crystal  space group  system  theory  remark  calculated min. direct gap [eV]  measured
WMoS<sub>2</sub>Se<sub>2</sub>  P-6m2  ε<sub>biax</sub> = +1% in the (0001) plane  PBE+D3(BJ)  -  0.556  WMoS2Se2 (alloy, P63/mmc): optical gap 1.74 eV (nanostructure, UV-Vis absorbance)
4H diamond (C)  P63/mmc  -  GW (G₀W₀@PBE)  -  7.005  C (diamond, Fd-3m): smallest direct gap 7.2 eV (298 K)
Sr<sub>3</sub>HfSn<sub>2</sub>O<sub>9</sub>  P4/mmm  -  PBEsol  -  2.317  -
Ga7AlAs8  P3m1  -  HSE06@PBE  -  1.308  -
ordered Mg<sub>0.75</sub>Zn<sub>0.25</sub>Se  R-3m  P = 6 GPa  r²SCAN  -  1.962  -
Ca<sub>2</sub>Mg<sub>4</sub>SbBi<sub>3</sub>  P3m1  -  PBEsol  -  0.753  -
InAlO<sub>3</sub>  R3c  biaxially strained by +2% in the (0001) plane, cell otherwise fixed  LDA  -  2.228  -
Ca<sub>2</sub>SnS<sub>4</sub>  Ama2  -  PBE  -  2.494  -
ordered Hf<sub>0.25</sub>Zr<sub>0.75</sub>O<sub>2</sub>  P-4m2  +3.6% [001] uniaxial strain  HSE06@PBE  -  6.252  -
InGaS<sub>3</sub>  Cm  -  GW (G₀W₀@PBE)  -  2.189  InGaS3 (P61): band gap 2.73 eV (imaging spectroscopic ellipsometry)
α-tin monosulfide  Pnma  ε<sub>biax</sub> = -1.2% in the (100) plane  HSE06@PBE  -  1.424  unstrained SnS (orthorhombic puckered-layer (Pmcn), Pnma): smallest direct gap 1.28 eV (300 K, polarized reflection/transmission)
ScPb<sub>2</sub>TaS<sub>6</sub>  Fm-3m  -  PBE  doubtful: the gap is so narrow that the bands may be crossed or inverted  0.078  -
Cs4BaBr6  R-3c  +2.4% uniaxial strain along [11-20]  r²SCAN  -  4.862  -
SrPbAsI  Pmm2  -  revPBE  -  1.183  -
CaF2  P42/mnm  +3.6% biaxial strain in the (001) plane  HSE06@PBE  -  8.833  unstrained CaF2 (Fm-3m): smallest direct gap 12.1 eV (far-UV reflectance)
lithium hexafluoroplatinate(IV) (Li<sub>2</sub>PtF<sub>6</sub>)  P4<sub>2</sub>/mnm  ε<sub>biax</sub> = +2% in the (001) plane  HSE06@PBE  -  4.703  -
rock-salt lead sulfide  -  -  GW (G₀W₀@LDA)  -  0.607  smallest direct gap 0.41 eV (rocksalt, 300 K, direct)
BaCaTi<sub>2</sub>O<sub>6</sub>  P4/mmm  -  LDA  -  2.044  -
In3Ga2P5  I-4m2  -2.4% uniaxial strain along [100]  LDA  -  0.885  -
ordered Hf<sub>0.5</sub>Zr<sub>0.5</sub>O<sub>2</sub>  R-3m  -  LDA+SOC  -  3.516  -
rutile NiF2  P42/mnm  -  PBE  -  1.665  band gap 9.0 eV
RbKBrI  P4/mmm  ε<sub>biax</sub> = +3.6% in the (001) plane  GW (G₀W₀@PBE)  -  6.111  -
Mo2Se3Te  P3m1  -1.6% biaxial strain in the (0001) plane  PBEsol0  -  2.383  Mo2Se3Te (alloy, P63/mmc): optical gap 1.42 eV (1 layer, photoluminescence peak)
ordered Mg<sub>0.5</sub>Zn<sub>0.5</sub>O  Pmn2<sub>1</sub>  -  revTPSS  -  1.754  Mg0.5Zn0.5O (alloy, P63mc): band gap 4.5 eV (film)
GeHfO4  Cmmm  -  GW (G₀W₀@PBE)  -  3.035  -
GeTiO3  Pm-3m  -  r²SCAN  -  2.465  -
ordered Sc<sub>0.6</sub>Al<sub>0.4</sub>N  R-3m  ε<sub>biax</sub> = +2.4% in the (0001) plane  PBEsol  -  1.643  -
InAl2P3  P3m1  +3.6% shear strain between [0001] and [1-100]  PBE+D3(BJ)  -  1.731  -
Bi<sub>2</sub>MoO<sub>6</sub>  Cmce  -  rev-vdW-DF2  -  0.347  -
Zn<sub>2</sub>NbAsO<sub>7</sub>  C2/m  -  PBEsol  -  3.044  -
GaAl<sub>3</sub>P<sub>3</sub>As  R3m  +2.4% [0001] uniaxial strain  PBEsol  -  1.718  -
CdSnO<sub>2</sub>  P2<sub>1</sub>/m  P = 9 GPa  PBE+D3(BJ)  doubtful: the gap is so narrow that the bands may be crossed or inverted  0.741  -